Computed values

| Formula | Symmetry | Method | Calculated band gap [eV] | lab value |
|---|---|---|---|---|
| anti-La2O3-type Mg<sub>3</sub>N<sub>2</sub> | - | HSE06 | 2.85 | Mg3N2 (Ia-3): band gap 2.8 eV |
| LuOF | P4/nmm | HSE06 | 6.22 | - |